First-principles data

Cd2Se3Zn (10-10) surface in #157, 18.8-Å-thick slab; HISS; computed energy gap: 2.48 eV [observed: bulk Cd2Se3Zn (alloy, P63mc): band gap = 1.99 eV (295 K, photoluminescence)]
AsCu5Se6 in #12, neutral selenium monovacancy (site 2 of 2), 36 atoms/cell; PBEsol; DOS within ~0.4 eV of EF: 0.455 states/eV per atom
Be3HgTe3S in R3m; r2SCAN; E_f: -0.42 eV atom⁻¹
La2CoAlO6 in R-3, (11-20) surface, 10.7 Å film; HSE06; ionization potential (IP): 6.84 eV
PtSe in P42/m; SCAN; computed energy gap: 0.26 eV
Si6VW2 (010) surface in #71, 11.7-Å-thick slab; r²SCAN+rVV10; work function Φ: 4.58 eV
Nb3S in #223; MS-PBEl; computed energy gap: 0.00 eV
Mg3Pt4Zn in #12, indium-for-magnesium substitution (next to 8 Pt and 4 Zn), site fraction 1/12; r2SCAN (remark: doubtful); DOS within ~0.4 eV of EF: 0.238 states/eV per atom
Co2MoNi in #139, neutral nickel monovacancy, 32 atoms/cell; r2SCAN; average outward relaxation of the first-neighbor shell around the defect: -0.031 Å; maximum host-atom displacement: 0.069 Å
CdZn3Se2Te2 in R3m, neutral Se vacancy (next to 4 Zn), 32-atom cell, from the pure elements; r²SCAN+SOC (remark: doubtful: it includes the strain energy of another functional's geometry); energy of formation: 3.63 eV
Pd7AlGe2 in I4/mmm, (100) surface, 8.0 Å film; HSE06; DOS within ~0.2 eV of EF: 0.269 states/eV per atom
Rh5In6 in Immm, Pb substituting for In (12-fold site), 16.7% Pb; MS-PBEl; DOS within ~0.4 eV of EF: 0.468 states/eV per atom
Ag2AlBSe4 (100) surface in #82, 14.4-Å-thick slab; HSE06; EA: 4.62 eV
La10O3Sn4 in #139, neutral lanthanum interstitial, 34 atoms/cell; r2SCAN; DOS within ~0.4 eV of EF: 0.815 states/eV per atom
rock-salt AlN, molybdenum-for-aluminum substitution, site fraction 1/27; HISS; computed maximum gap around the Fermi energy: 3.573 eV; computed occupied-unoccupied gap: 3.573 eV; total magnetic moment per cell: 3 μ_B; largest on-site spin moment: 1.839 μ_B [observed: undoped AlN (hexagonal, P63mc): band gap = 6.28 eV (0 K)]
Fe2NiPt in #139, aluminum-for-iron substitution, site fraction 1/16; PBEsol (remark: doubtful); substitution energy: -1.34 eV
AuGe2Zr2 in #127; PET-OMat-S (machine-learned potential); E_f: -0.65 eV atom⁻¹
AgAlBaH6 (110) surface in #216, 8.1-Å-thick slab; PBEsol; surface energy per unit area: 0.35 J m-2
TeZr in #187; LDA; DOS within ~0.4 eV of EF: 0.308 states/eV per atom
BCo3 in #62; r²SCAN+rVV10; DOS within ~0.4 eV of EF: 0.817 states/eV per atom; near-EF spin polarization: -64.24 %; largest on-site spin moment: 1.549 μ_B [observed: ordered moment = 1.116 μB (for Co, saturation magnetization)]
Pd7Rh in #225, neutral boron interstitial defect, 32 atoms/cell; PBEsol; DOS within ~0.4 eV of EF: 1.546 states/eV per atom
Pt4SSe7 in #156, neutral hydrogen interstitial defect, 36 atoms/cell; r²SCAN+D3(BJ); DOS within ~0.4 eV of EF: 0.176 states/eV per atom
AgPtZr4 (110) surface in #123, 9.4-Å-thick slab; HSE06 (remark: doubtful: it includes the strain energy of another functional's geometry); surface energy per unit area: 1.82 J m-2
Au2CaMg in #123; HSE06; DOS within ~0.4 eV of EF: 0.342 states/eV per atom